Relaxed structures from a DFT study of Co on La's site in La2O3 (P-3m1)

They can include metastable forms and reference structures, such as a clean host or a free molecule. Learned potentials proposed many of the starting structures, and made any amorphous part.

A periodic cell (CoLa23O36, charge -2, atomic moments summing to 2 μB), relaxed in r2SCAN with forces of up to 0.27 eV/Å left:
60
Lattice="7.8705 0 -6.1266 -3.9353 6.8161 -6.1266 3.9353 6.8161 6.1266" pbc="T T T"
O 1.969 5.696 -8.349
O 5.943 5.652 -8.248
La 1.954 7.945 -7.678
La 5.987 7.917 -7.694
La 3.943 4.517 -7.62
O 3.986 9.052 -7.439
O -0.004 6.777 -6.166
O 5.723 3.431 -6.094
O 3.895 6.526 -6.057
O 6.158 10.378 -6.031
La 3.955 9.129 -4.795
La 1.952 5.704 -4.651
La 5.821 5.652 -4.669
La 7.887 9.112 -4.654
La 6 12.51 -4.661
La 3.918 2.258 -4.597
La -1.951 5.72 -4.591
La -0.062 9.143 -4.65
Co 6.925 2.791 -4.422
O 1.976 8.024 -4.095
O 5.881 7.978 -4.084
O 3.967 11.371 -4.064
O 6.01 1.189 -3.965
O 7.844 4.402 -4.011
O -0.006 4.525 -3.934
O 3.856 4.506 -3.928
O -1.882 7.91 -3.908
O 7.937 11.369 -3.906
O 5.911 5.741 -2.26
O 3.943 9.117 -2.278
O 3.919 2.205 -2.163
O 9.743 5.668 -2.209
O 1.93 5.759 -2.228
O 7.878 9.049 -2.219
O 0.038 9.097 -2.205
O 2.019 12.509 -2.217
O -0.023 2.27 -2.131
La 7.801 4.543 -1.576
La 2.009 7.993 -1.575
La 5.882 7.982 -1.576
La 3.949 11.367 -1.57
La 0.058 4.518 -1.461
La 3.92 4.547 -1.527
La 9.846 7.926 -1.474
La -0.007 11.398 -1.527
La 1.92 1.131 -1.446
O 2.15 3.601 -0.172
O -0.009 13.393 -0.179
O 3.96 6.905 -0.076
O 5.869 10.193 -0.064
O 5.747 3.612 -0.006
O 0.025 6.792 -0.016
O 7.859 6.87 -0.013
O 2.029 10.18 -0.026
La 1.902 5.638 1.499
La 5.899 5.695 1.477
La 3.913 9.084 1.506
O 3.9 4.603 2.169
O 1.984 7.922 2.176
O 5.864 7.967 2.21

A periodic cell (CoLa23O36, charge -3, atomic moments summing to 1.2 μB), relaxed in r2SCAN with forces of up to 0.14 eV/Å left:
60
Lattice="7.8705 0 -6.1266 -3.9353 6.8161 -6.1266 3.9353 6.8161 6.1266" pbc="T T T"
O 1.945 5.625 -8.326
O 5.933 5.764 -8.286
La 5.931 8.064 -7.754
La 3.948 4.537 -7.63
La 1.863 7.856 -7.624
O 3.84 9.009 -7.339
O 5.631 3.509 -6.268
O -0.002 6.706 -6.15
O 6.149 10.277 -6.115
O 3.857 6.468 -5.998
La 3.933 9.076 -4.777
La 5.831 5.617 -4.648
La -1.964 5.721 -4.603
La 1.96 5.656 -4.603
La 7.873 9.081 -4.647
La -0.018 9.24 -4.625
La 5.982 12.535 -4.635
La 3.965 2.248 -4.537
Co 8.919 2.897 -4.178
O 5.871 7.932 -4.064
O -2.037 7.98 -4.066
O 1.983 7.967 -4.063
O 3.993 11.334 -4.079
O 7.8 4.476 -4.033
O -0.034 4.532 -3.871
O 7.93 11.363 -3.939
O 5.809 1.082 -3.837
O 3.904 4.489 -3.846
O 3.949 9.074 -2.258
O 1.928 5.709 -2.167
O 5.92 5.692 -2.21
O 0.096 9.072 -2.224
O 7.83 9.054 -2.226
O 2.049 12.507 -2.191
O 0.01 2.313 -2.05
O 9.745 5.79 -2.122
O 3.88 2.25 -2.035
La 7.881 4.491 -1.624
La 2.005 7.963 -1.535
La 5.895 7.95 -1.55
La 3.934 11.313 -1.542
La -0.039 11.397 -1.535
La 1.898 1.094 -1.386
La -0.014 4.575 -1.402
La 3.921 4.565 -1.444
La 9.826 8.033 -1.413
O 3.976 6.901 -0.051
O 0.042 13.378 -0.144
O 2.097 3.61 0.046
O 0.073 6.857 0.004
O 7.837 6.946 0.031
O 2.052 10.167 -0.021
O 5.815 10.196 0.01
O 5.671 3.626 0.105
La 5.957 5.72 1.494
La 1.947 5.692 1.561
La 3.946 9.11 1.564
O 3.981 4.708 2.211
O 2 8.006 2.242
O 5.886 7.992 2.269

A periodic cell (CoLa23O36, charge -3, atomic moments summing to 1.2 μB), relaxed in r2SCAN with forces of up to 0.19 eV/Å left:
60
Lattice="7.8705 0 -6.1266 -3.9353 6.8161 -6.1266 3.9353 6.8161 6.1266" pbc="T T T"
O 1.93 5.625 -8.337
O 5.902 5.798 -8.338
La 5.851 8.088 -7.802
La 3.943 4.546 -7.644
La 1.832 7.865 -7.646
O 3.786 9.05 -7.315
O 5.65 3.546 -6.293
O 0 6.727 -6.165
O 6.119 10.261 -6.096
O 3.864 6.485 -6.013
La 3.929 9.071 -4.78
La 3.929 2.246 -4.551
La 5.832 5.61 -4.648
La -1.984 5.724 -4.633
La 1.94 5.66 -4.631
La 7.86 9.069 -4.645
La -0.03 9.238 -4.627
La 5.966 12.527 -4.637
O 5.861 7.94 -4.058
O -2.062 7.999 -4.149
O 1.963 7.986 -4.076
O 3.957 11.342 -4.085
Co 8.775 2.837 -4.03
O 7.918 11.352 -3.956
O 5.788 1.08 -3.87
O 7.733 4.393 -3.907
O -0.059 4.527 -3.908
O 3.878 4.484 -3.88
O 3.92 9.083 -2.264
O 1.9 5.732 -2.212
O 5.882 5.72 -2.212
O 0.051 9.042 -2.2
O 7.825 9.061 -2.226
O 2.013 12.513 -2.169
O 3.861 2.246 -2.077
O -0.028 2.303 -2.081
O 9.712 5.777 -2.101
La 3.912 11.322 -1.553
La 3.881 4.573 -1.467
La 7.811 4.557 -1.517
La 1.995 7.961 -1.545
La 5.875 7.963 -1.549
La -0.072 11.389 -1.516
La 1.872 1.134 -1.373
La -0.038 4.578 -1.439
La 9.813 8.019 -1.421
O 2.094 3.602 -0.07
O 3.948 6.911 -0.057
O -0.013 13.382 -0.147
O 7.781 6.909 0.002
O 2.016 10.155 -0.025
O 5.803 10.192 -0.005
O 5.615 3.662 0.104
O 0.057 6.718 0.071
La 5.899 5.728 1.516
La 3.909 9.094 1.544
La 1.868 5.63 1.585
O 3.933 4.69 2.235
O 1.972 7.963 2.231
O 5.858 8 2.266

A periodic cell (CoLa23O36, charge -4), relaxed in r2SCAN with forces of up to 0.10 eV/Å left:
60
Lattice="7.8705 0 -6.1266 -3.9353 6.8161 -6.1266 3.9353 6.8161 6.1266" pbc="T T T"
O 1.914 5.635 -8.398
O 5.892 5.686 -8.184
La 1.924 7.886 -7.746
La 5.979 7.966 -7.689
La 3.885 4.524 -7.638
O 3.924 9.068 -7.453
O 5.479 3.397 -6.248
O 0.002 6.722 -6.232
O 3.789 6.524 -6.054
O 6.146 10.322 -6.104
La 3.889 9.055 -4.832
La 5.842 5.544 -4.665
La 7.81 9.111 -4.664
La 5.975 12.502 -4.694
La 3.951 2.218 -4.614
La -1.982 5.726 -4.594
La 1.936 5.683 -4.637
La -0.085 9.168 -4.649
O 3.962 11.319 -4.16
O 5.814 7.885 -4.116
O 1.937 7.984 -4.078
O 5.829 1.048 -3.969
O -0.03 4.547 -3.954
O 3.876 4.488 -3.911
O -1.831 7.856 -3.869
O 7.907 11.375 -3.925
O 7.732 4.493 -3.824
O 3.916 9.093 -2.322
O 2.023 12.444 -2.309
O 3.96 2.215 -2.217
O 1.941 5.73 -2.188
O 5.828 5.691 -2.199
O 7.742 9.04 -2.233
O 0.026 9.155 -2.249
O -0.043 2.254 -2.147
O 9.773 5.782 -2.088
La 5.82 7.943 -1.584
La 1.953 8 -1.568
La 3.915 11.328 -1.589
La -0.008 11.415 -1.558
La 1.905 1.086 -1.479
La 3.871 4.493 -1.51
La 7.819 4.582 -1.54
La 0.012 4.519 -1.408
La 9.787 8.073 -1.422
O 2.227 3.121 -0.278
O 7.759 6.866 -0.053
O 0.046 7.098 -0.077
O 2.028 10.201 -0.087
O 5.771 10.22 -0.057
O 0.149 13.333 -0.136
O 5.684 3.583 0.028
O 3.877 6.965 -0.032
Co 0.918 3.83 0.886
La 5.895 5.688 1.438
La 3.914 9.126 1.514
La 1.932 5.868 1.56
O 3.895 4.66 2.129
O 5.852 7.966 2.17
O 1.924 8.126 2.265

A periodic cell (CoLa23O36, charge +3, atomic moments summing to 2.9 μB), relaxed in r2SCAN with forces of up to 0.19 eV/Å left:
60
Lattice="7.8705 0 -6.1266 -3.9353 6.8161 -6.1266 3.9353 6.8161 6.1266" pbc="T T T"
O 3.82 8.965 -8.683
O 1.871 5.872 -8.44
O 5.854 5.709 -8.34
La 3.851 4.583 -7.677
La 5.826 7.888 -7.564
La 1.963 7.951 -7.407
O 5.53 3.632 -6.188
O 3.902 6.911 -6.156
O 7.851 0.058 -6.101
O 2.055 10.117 -6.134
O 5.725 10.196 -6.134
O 2.051 3.519 -6.022
O 7.738 6.747 -6.04
O 0.059 6.88 -6.04
O 7.255 1.106 -5.245
La 3.869 2.421 -4.668
La 5.816 12.443 -4.654
La -1.994 5.627 -4.587
La 5.912 5.623 -4.597
La 7.819 9.043 -4.59
La 0.038 9.034 -4.513
La 3.916 9.076 -4.48
La 1.918 5.642 -4.447
Co 8.508 2.474 -4.312
O 7.923 4.185 -4.104
O 7.801 11.358 -4.037
O -0.054 4.544 -3.881
O 5.85 7.903 -3.893
O -2.079 8.031 -3.933
O 3.879 11.367 -3.889
O 3.936 4.643 -3.807
O 1.958 7.91 -3.788
O -0.053 2.261 -2.164
O 4.022 2.259 -2.208
O 9.782 5.649 -2.161
O 7.82 9.092 -2.193
O 6.042 5.641 -2.112
O -0.053 9.04 -2.091
O 1.886 12.569 -2.076
O 3.932 9.117 -2.009
O 1.933 5.555 -1.909
La 1.956 1.218 -1.506
La 7.893 4.368 -1.538
La 4.05 4.574 -1.466
La 5.896 7.947 -1.484
La 9.782 8.002 -1.466
La -0.024 11.284 -1.515
La 3.889 11.424 -1.476
La -0.14 4.489 -1.379
La 1.958 7.908 -1.394
O 3.978 6.74 0.049
O 1.926 10.293 0.025
O 8.032 6.99 0.229
O 1.689 3.079 0.341
La 1.988 5.673 1.533
La 3.894 9.108 1.539
La 5.894 5.755 1.574
O 1.933 7.912 2.118
O 3.946 4.498 2.174
O 5.892 8.021 2.176

A periodic cell (CoLa23O36, charge +3, atomic moments summing to 4.7 μB), relaxed in r2SCAN with forces of up to 0.22 eV/Å left:
60
Lattice="7.8705 0 -6.1266 -3.9353 6.8161 -6.1266 3.9353 6.8161 6.1266" pbc="T T T"
O 3.841 8.967 -8.614
O 1.861 5.856 -8.451
O 5.857 5.708 -8.342
La 3.852 4.595 -7.674
La 5.817 7.891 -7.552
La 1.969 7.947 -7.412
O 5.548 3.622 -6.192
O 3.886 6.899 -6.155
O 7.862 0.087 -6.081
O 2.027 10.109 -6.129
O 5.728 10.211 -6.103
O 2.047 3.516 -6.018
O 7.743 6.744 -6.047
O 0.054 6.873 -6.042
O 7.24 1.142 -5.267
La 3.86 2.419 -4.686
La 5.788 12.421 -4.667
La -1.979 5.635 -4.587
La 5.924 5.609 -4.589
La 7.813 9.053 -4.595
La 1.933 5.634 -4.458
La 0.047 9.027 -4.509
La 3.91 9.068 -4.492
Co 8.443 2.416 -4.397
O 7.932 4.218 -4.072
O 7.803 11.373 -4.048
O -0.052 4.546 -3.875
O 5.851 7.898 -3.896
O -2.049 8.03 -3.913
O 3.863 11.36 -3.894
O 3.943 4.636 -3.808
O 1.961 7.902 -3.783
O 4.024 2.25 -2.23
O 7.808 9.099 -2.199
O -0.038 2.267 -2.146
O 6.027 5.64 -2.099
O 9.791 5.661 -2.144
O -0.046 9.045 -2.07
O 1.886 12.567 -2.079
O 3.932 9.108 -2.018
O 1.931 5.563 -1.932
La 1.986 1.209 -1.53
La 7.889 4.363 -1.541
La 4.035 4.559 -1.466
La 5.889 7.94 -1.487
La 9.767 8.012 -1.479
La -0.022 11.288 -1.508
La 3.89 11.417 -1.472
La -0.136 4.508 -1.397
La 1.962 7.898 -1.388
O 3.976 6.74 0.044
O 1.946 10.307 0.036
O 8.048 7.001 0.233
O 1.744 3.085 0.337
La 3.896 9.113 1.541
La 1.976 5.682 1.55
La 5.876 5.748 1.565
O 1.929 7.929 2.129
O 3.935 4.5 2.188
O 5.885 8.011 2.171

A periodic cell (CoLa23O36, charge -2, atomic moments summing to 2 μB), relaxed in r2SCAN with forces of up to 0.24 eV/Å left:
60
Lattice="7.8705 0 -6.1266 -3.9353 6.8161 -6.1266 3.9353 6.8161 6.1266" pbc="T T T"
O 1.95 5.646 -8.322
O 5.933 5.769 -8.336
La 1.89 7.899 -7.683
La 5.936 8.006 -7.69
La 3.961 4.535 -7.643
O 3.879 9.052 -7.439
O 5.692 3.548 -6.296
O -0.029 6.8 -6.132
O 6.151 10.251 -6.123
O 3.938 6.524 -6.018
La 3.963 9.052 -4.789
La 0.014 9.174 -4.662
La 3.959 2.243 -4.585
La 5.863 5.594 -4.648
La 1.97 5.654 -4.643
La -1.972 5.753 -4.625
La 7.883 9.087 -4.642
La 5.98 12.525 -4.641
Co 8.787 2.828 -4.409
O 2 7.962 -4.072
O 3.99 11.319 -4.089
O 7.861 4.43 -3.958
O 5.896 7.923 -4.044
O -2.072 8.045 -4.008
O 5.818 1.088 -3.897
O -0.039 4.54 -3.937
O 3.903 4.484 -3.896
O 7.934 11.36 -3.948
O 0.045 9.05 -2.252
O 3.949 9.069 -2.268
O 1.923 5.699 -2.205
O 5.911 5.678 -2.207
O 9.78 5.726 -2.16
O 7.849 9.046 -2.208
O 2.048 12.494 -2.22
O 0.005 2.292 -2.122
O 3.881 2.255 -2.11
La 5.897 7.945 -1.558
La 2 7.957 -1.567
La 3.945 11.309 -1.565
La 1.91 1.099 -1.451
La -0.033 4.55 -1.463
La 3.905 4.556 -1.482
La 7.864 4.554 -1.54
La 0.002 11.37 -1.522
La 9.853 7.996 -1.438
O 0.052 13.377 -0.17
O 2.025 10.168 -0.06
O 2.072 3.553 0.034
O 0.032 6.8 -0.006
O 7.844 6.845 -0.031
O 3.921 6.865 -0.049
O 5.829 10.199 -0.018
O 5.677 3.582 0.076
La 1.962 5.703 1.536
La 5.928 5.685 1.484
La 3.94 9.109 1.517
O 3.942 4.632 2.206
O 1.995 7.98 2.216
O 5.889 7.969 2.199

A periodic cell (CoLa47O72, atomic moments summing to 3.8 μB), relaxed in r2SCAN:
120
Lattice="-11.8058 -6.8161 0 0 -13.6322 0 -7.8705 0 12.2532" pbc="T T T"
O -5.876 -10.228 0.014
O -3.932 -6.841 0.009
O -1.947 -3.391 0.017
O -11.816 -13.789 0.089
O -3.787 -13.565 0.099
O -7.989 -6.733 0.079
La -9.844 -14.854 1.509
La -5.887 -14.765 1.515
La -11.804 -11.379 1.518
La -7.872 -11.358 1.501
La -3.874 -11.325 1.497
La -1.953 -8.042 1.497
La -9.912 -7.876 1.515
La -5.916 -7.945 1.516
La -3.936 -4.551 1.502
La -7.967 -4.515 1.508
La -1.899 -1.114 1.491
O -9.833 -12.537 2.147
O -5.873 -12.476 2.146
O -1.598 -12.298 2.138
O -7.909 -9.067 2.142
O -5.934 -5.663 2.149
O -1.968 -5.719 2.148
O -11.769 -16.303 2.152
O -7.846 -15.889 2.219
O -11.797 -9.119 2.22
O -3.957 -9.079 2.218
O -10.159 -5.488 2.163
O -3.906 -2.266 2.151
Co -11.852 -18.172 2.259
O -13.715 -14.808 3.928
O -9.88 -14.798 3.939
O -7.869 -11.36 3.931
O -3.874 -11.395 3.921
O -13.771 -7.89 3.926
O -9.844 -7.901 3.942
O -7.916 -4.568 3.945
O -3.933 -4.55 3.935
O -5.883 -14.756 3.955
O -11.802 -11.384 3.956
O -5.918 -7.947 3.954
O -11.823 -18.179 4.213
La -7.86 -15.904 4.633
La -13.776 -12.518 4.588
La -9.828 -12.513 4.596
La -5.889 -12.48 4.59
La -11.812 -9.096 4.633
La -7.886 -9.086 4.59
La -3.933 -9.088 4.629
La -5.912 -5.672 4.592
La -3.917 -2.273 4.59
La -13.797 -19.331 4.735
La -11.797 -15.887 4.715
La -9.825 -5.687 4.695
O -15.72 -20.432 6.126
O -11.799 -13.655 6.13
O -7.875 -13.639 6.094
O -13.778 -10.205 6.086
O -9.838 -10.214 6.094
O -5.881 -10.237 6.089
O -7.883 -6.82 6.13
O -3.91 -6.829 6.081
O -9.803 -3.391 6.147
O -5.907 -3.419 6.086
O -13.82 -17.018 6.153
O -11.816 -6.868 6.152
La -15.739 -11.358 7.615
La -11.791 -11.382 7.644
La -7.868 -11.365 7.641
La -5.919 -7.953 7.641
La -5.891 -1.12 7.645
La -15.751 -18.166 7.662
La -13.775 -14.764 7.659
La -9.822 -14.766 7.658
La -13.774 -7.963 7.669
La -9.836 -7.971 7.654
La -11.804 -4.55 7.653
La -7.862 -4.552 7.656
O -15.745 -15.884 8.294
O -11.804 -15.923 8.282
O -13.784 -12.482 8.283
O -9.814 -12.489 8.303
O -5.921 -12.486 8.306
O -15.747 -9.105 8.289
O -11.815 -9.108 8.293
O -7.865 -9.117 8.302
O -13.762 -5.678 8.286
O -9.847 -5.68 8.284
O -5.881 -5.677 8.281
O -7.847 -2.282 8.287
O -15.736 -18.203 10.059
O -9.86 -14.763 10.057
O -17.743 -14.75 10.061
O -13.705 -14.73 10.103
O -15.736 -11.358 10.089
O -11.8 -11.404 10.066
O -7.868 -11.363 10.13
O -17.675 -7.931 10.065
O -13.834 -7.922 10.112
O -9.812 -7.942 10.057
O -7.872 -4.622 10.103
O -11.801 -4.549 10.1
La -15.736 -15.894 10.749
La -11.78 -15.91 10.749
La -17.686 -12.516 10.745
La -13.766 -12.471 10.746
La -11.808 -9.096 10.747
La -7.856 -2.28 10.746
La -17.72 -19.293 10.803
La -9.811 -12.498 10.798
La -15.774 -9.092 10.754
La -7.871 -9.112 10.798
La -13.788 -5.659 10.756
La -9.849 -5.712 10.751
O -17.424 -16.899 12.147
O -17.718 -10.232 12.244
O -10.098 -10.057 12.163
O -7.893 -0.32 12.156
O -13.78 -17.025 12.251
O -15.736 -13.646 12.251

A periodic cell (CoLa47O72, charge +2), relaxed in r2SCAN:
120
Lattice="-11.8058 -6.8161 0 0 -13.6322 0 -7.8705 0 12.2532" pbc="T T T"
O -5.981 -17.059 0.016
O -7.942 -13.671 0.016
O -5.834 -10.267 0.015
O -9.836 -10.145 0.015
O -3.882 -6.874 0.018
O -1.944 -3.334 0.015
O -11.798 -13.853 0.105
O -3.749 -13.518 0.104
O -8.063 -6.713 0.106
La -9.785 -14.808 1.442
La -3.928 -11.296 1.441
La -9.899 -7.98 1.441
La -2.024 -8.005 1.429
La -7.887 -4.468 1.434
La -1.895 -1.16 1.429
La -5.88 -14.754 1.502
La -11.803 -11.388 1.502
La -7.87 -11.362 1.482
La -5.928 -7.942 1.503
La -3.935 -4.546 1.471
O -11.803 -16.499 2.025
O -1.457 -12.2 2.031
O -10.35 -5.389 2.031
O -9.831 -12.515 2.131
O -5.89 -12.482 2.13
O -7.891 -9.087 2.131
O -5.923 -5.663 2.112
O -1.973 -5.707 2.111
O -3.909 -2.266 2.111
O -7.824 -15.875 2.207
O -11.804 -9.143 2.205
O -3.983 -9.064 2.205
Co -11.805 -18.179 2.263
O -13.684 -14.826 3.851
O -9.922 -14.823 3.869
O -5.88 -14.758 3.945
O -11.807 -11.385 3.945
O -7.871 -11.362 3.921
O -3.847 -11.406 3.868
O -9.843 -7.855 3.869
O -5.924 -7.939 3.946
O -13.771 -7.847 3.853
O -7.965 -4.594 3.855
O -3.936 -4.545 3.903
O -11.805 -18.177 4.001
La -7.874 -15.911 4.595
La -13.786 -12.527 4.55
La -9.829 -12.525 4.563
La -5.885 -12.474 4.561
La -11.811 -9.083 4.595
La -7.899 -9.086 4.563
La -3.929 -9.088 4.594
La -5.923 -5.655 4.552
La -3.903 -2.269 4.552
La -13.824 -19.341 4.771
La -11.805 -15.848 4.771
La -9.789 -5.711 4.772
O -15.679 -13.654 6.048
O -13.787 -10.163 6.048
O -5.951 -3.451 6.048
O -15.674 -20.413 6.093
O -13.719 -17.062 6.085
O -9.884 -17.079 6.085
O -11.811 -13.709 6.093
O -7.909 -13.667 6.061
O -9.849 -10.174 6.063
O -5.854 -10.243 6.061
O -11.816 -6.758 6.086
O -7.933 -6.776 6.093
La -15.743 -11.36 7.574
La -11.793 -11.352 7.604
La -7.871 -11.361 7.613
La -5.901 -7.97 7.604
La -5.917 -1.132 7.604
La -15.771 -18.18 7.654
La -13.77 -14.742 7.659
La -9.827 -14.741 7.653
La -13.799 -7.962 7.657
La -9.821 -7.978 7.655
La -7.849 -4.563 7.659
La -11.807 -4.545 7.683
O -15.724 -15.896 8.256
O -11.806 -15.911 8.292
O -13.782 -12.469 8.254
O -9.828 -12.472 8.261
O -5.931 -12.501 8.261
O -15.761 -9.108 8.253
O -11.823 -9.078 8.256
O -7.854 -9.112 8.262
O -13.77 -5.678 8.293
O -9.843 -5.679 8.292
O -5.875 -5.69 8.255
O -7.871 -2.293 8.255
O -15.754 -18.215 10.046
O -17.734 -14.756 10.017
O -9.866 -14.74 10.047
O -11.808 -11.389 10.016
O -17.685 -7.94 10.016
O -9.8 -7.944 10.048
O -13.709 -14.715 10.118
O -15.742 -11.361 10.076
O -7.87 -11.362 10.108
O -13.854 -7.923 10.118
O -7.856 -4.63 10.118
O -11.806 -4.545 10.136
La -15.74 -15.902 10.714
La -11.772 -15.891 10.731
La -17.676 -12.539 10.713
La -13.755 -12.448 10.711
La -15.794 -9.097 10.71
La -11.811 -9.089 10.714
La -13.805 -5.658 10.732
La -9.843 -5.717 10.732
La -7.868 -2.277 10.713
La -17.742 -19.316 10.779
La -9.825 -12.466 10.777
La -7.853 -9.118 10.779
O -17.416 -16.855 12.144
O -10.149 -10.069 12.143
O -7.853 -0.347 12.143

A periodic cell (CoLa47O72, charge +4, atomic moments summing to 3.8 μB), relaxed in r2SCAN with forces of up to 0.13 eV/Å left:
120
Lattice="-11.8058 -6.8161 0 0 -13.6322 0 -7.8705 0 12.2532" pbc="T T T"
O -5.907 -17.03 0.014
O -7.885 -13.623 0.01
O -9.832 -10.188 0.047
O -1.93 -3.328 0.045
O -11.804 -20.377 0.069
O -11.794 -13.738 0.073
O -5.857 -10.265 0.059
O -7.955 -6.79 0.105
O -3.729 -13.489 0.167
O -10.172 -17.372 0.414
O -0.621 -12.518 0.856
La -3.994 -11.267 1.406
La -9.823 -14.716 1.496
La -5.883 -14.746 1.526
La -11.796 -11.366 1.529
La -7.856 -11.37 1.532
La -9.791 -8.011 1.534
La -5.907 -7.96 1.522
La -1.997 -8.002 1.46
La -7.773 -4.554 1.494
La -3.908 -4.558 1.509
La -1.976 -1.204 1.459
Co -11.145 -17.925 1.86
O -11.778 -16.248 2.01
O -7.876 -15.9 2.1
O -1.956 -5.706 2.143
O -3.912 -2.275 2.148
O -9.829 -12.507 2.183
O -5.886 -12.48 2.167
O -11.795 -9.082 2.161
O -7.87 -9.105 2.195
O -3.961 -9.053 2.201
O -5.874 -5.687 2.161
O -9.946 -5.574 2.161
O -11.843 -18.25 3.519
O -3.755 -11.428 3.797
O -13.769 -7.785 3.812
O -13.691 -14.811 3.874
O -9.881 -14.801 3.878
O -9.819 -7.92 3.92
O -7.876 -4.566 3.896
O -5.905 -14.769 3.953
O -7.837 -11.38 4.002
O -11.803 -11.345 3.977
O -5.903 -7.963 3.976
O -3.916 -4.534 3.952
La -11.796 -15.941 4.637
La -7.878 -15.92 4.585
La -13.772 -12.528 4.579
La -9.828 -12.505 4.624
La -5.816 -12.478 4.579
La -11.818 -9.051 4.591
La -7.869 -9.095 4.633
La -3.901 -9.094 4.592
La -5.882 -5.691 4.616
La -3.895 -2.255 4.589
La -9.82 -5.689 4.687
La -13.753 -19.301 4.834
O -13.631 -17.081 6.048
O -9.966 -17.128 5.999
O -11.793 -6.67 6.038
O -15.644 -20.371 6.087
O -15.687 -13.679 6.075
O -11.796 -13.73 6.097
O -5.757 -10.256 6.125
O -9.841 -10.179 6.109
O -13.804 -10.077 6.072
O -7.926 -6.766 6.102
O -5.934 -3.434 6.138
O -7.895 -13.71 6.157
La -13.709 -14.713 7.627
La -7.867 -11.367 7.627
La -15.769 -11.338 7.609
La -11.803 -11.295 7.593
La -9.808 -7.957 7.632
La -7.836 -4.608 7.648
La -5.982 -1.156 7.636
La -15.77 -18.162 7.708
La -9.829 -14.715 7.671
La -5.846 -8.013 7.666
La -13.841 -7.944 7.691
La -11.778 -4.524 7.71
O -13.789 -12.448 8.237
O -11.831 -9.022 8.245
O -15.644 -15.88 8.34
O -9.852 -12.451 8.261
O -5.891 -12.517 8.31
O -15.813 -9.069 8.309
O -7.836 -9.094 8.274
O -5.877 -5.76 8.313
O -9.826 -5.676 8.32
O -13.781 -5.642 8.338
O -7.91 -2.34 8.308
O -11.769 -15.887 8.353
O -11.845 -11.33 10.009
O -9.807 -7.945 10.047
O -13.684 -14.685 10.132
O -9.793 -14.704 10.148
O -7.862 -11.353 10.074
O -15.768 -11.345 10.08
O -13.873 -7.919 10.126
O -7.843 -4.609 10.123
O -15.792 -18.122 10.203
O -17.689 -14.893 10.209
O -17.802 -7.932 10.156
O -11.782 -4.526 10.159
La -15.588 -15.826 10.744
La -13.789 -12.405 10.694
La -15.817 -9.08 10.749
La -11.829 -9.037 10.706
La -7.899 -2.376 10.72
La -17.722 -19.311 10.751
La -11.743 -15.887 10.758
La -17.682 -12.566 10.753
La -9.879 -12.38 10.755
La -7.949 -9.12 10.779
La -13.767 -5.656 10.768
La -9.841 -5.721 10.755
O -10.155 -10.068 12.13
O -11.77 -6.839 12.248

A periodic cell (CoLa47O72, charge -4), relaxed in r2SCAN:
120
Lattice="-11.8058 -6.8161 0 0 -13.6322 0 -7.8705 0 12.2532" pbc="T T T"
O -3.872 -13.625 0.017
O -3.957 -6.78 0.001
O -0.032 -6.822 0.03
La -9.82 -14.858 1.529
La -5.809 -14.712 1.496
La -11.798 -11.368 1.503
La -7.863 -11.323 1.496
La -3.844 -11.324 1.532
La -1.926 -7.999 1.516
La -9.879 -7.871 1.504
La -5.91 -7.909 1.496
La -3.916 -4.536 1.496
La -7.921 -4.432 1.51
La -1.912 -1.069 1.536
O -9.923 -5.608 2.029
O -11.815 -16.011 2.129
O -7.736 -15.795 2.146
O -9.815 -12.477 2.145
O -7.897 -9.045 2.146
O -5.892 -5.646 2.148
Co -10.736 -17.552 2.236
O -5.884 -12.441 2.152
O -11.78 -9.098 2.185
O -3.945 -9.042 2.179
O -1.959 -5.691 2.167
O -3.889 -2.266 2.179
O -2.086 -12.552 2.306
O -11.8 -11.368 3.942
O -7.863 -11.303 3.938
O -9.85 -7.856 3.933
O -5.934 -7.921 3.928
O -13.732 -14.779 3.952
O -9.814 -14.664 3.992
O -5.851 -14.719 3.956
O -3.981 -11.299 3.987
O -13.754 -7.989 4.001
O -7.788 -4.545 3.97
O -3.907 -4.541 3.952
La -9.921 -5.492 4.446
La -11.728 -15.986 4.514
La -13.891 -19.354 4.632
La -7.877 -15.89 4.574
La -13.745 -12.51 4.609
La -5.921 -12.463 4.61
La -9.824 -12.45 4.607
La -11.774 -9.08 4.643
La -7.9 -9.016 4.603
La -3.944 -9.037 4.64
La -5.881 -5.67 4.608
La -3.931 -2.274 4.622
O -11.96 -18.225 5.165
O -15.719 -13.614 6.095
O -7.829 -13.56 6.13
O -3.955 -13.607 6.093
O -9.817 -10.173 6.104
O -5.859 -3.388 6.108
O -11.788 -13.531 6.175
O -13.766 -10.248 6.151
O -5.944 -10.176 6.162
O -7.762 -6.865 6.188
O -9.581 -3.26 6.158
O -14.144 -16.836 6.267
O -11.834 -7.187 6.278
La -13.793 -14.778 7.616
La -9.819 -14.753 7.608
La -15.734 -11.334 7.63
La -13.719 -7.963 7.644
La -9.862 -7.951 7.638
La -11.822 -4.556 7.555
La -7.869 -4.508 7.599
La -15.758 -18.094 7.662
La -11.798 -11.401 7.675
La -7.855 -11.327 7.672
La -5.961 -7.922 7.677
La -5.881 -1.075 7.654
O -11.795 -15.927 8.213
O -13.779 -5.654 8.249
O -9.85 -5.652 8.237
O -13.799 -12.477 8.304
O -9.794 -12.47 8.323
O -5.917 -12.453 8.342
O -15.745 -9.069 8.288
O -5.882 -5.634 8.293
O -7.817 -2.228 8.304
O -15.797 -15.833 8.386
O -11.793 -9.155 8.37
O -7.883 -9.101 8.371
O -9.864 -14.764 10.025
O -15.719 -18.165 10.094
O -17.77 -14.69 10.102
O -13.704 -14.742 10.062
O -11.806 -11.422 10.095
O -7.868 -11.352 10.148
O -15.74 -11.323 10.074
O -17.672 -7.894 10.087
O -13.789 -7.905 10.074
O -9.83 -7.909 10.079
O -7.88 -4.567 10.051
O -11.807 -4.542 10.095
La -11.786 -15.909 10.715
La -13.78 -12.483 10.744
La -15.738 -9.046 10.748
La -13.777 -5.652 10.742
La -9.841 -5.671 10.733
La -7.864 -2.249 10.735
La -17.718 -19.252 10.846
La -15.748 -15.845 10.761
La -17.709 -12.46 10.752
La -9.806 -12.494 10.821
La -11.796 -9.101 10.762
La -7.872 -9.098 10.843
O -17.502 -16.866 12.045
O -10.09 -10.098 12.123
O -7.926 -0.274 12.11
O -13.699 -16.981 12.232
O -15.677 -13.569 12.189
O -17.71 -10.229 12.225
O -13.818 -10.173 12.225
O -15.733 -6.804 12.234
O -9.829 -3.438 12.233
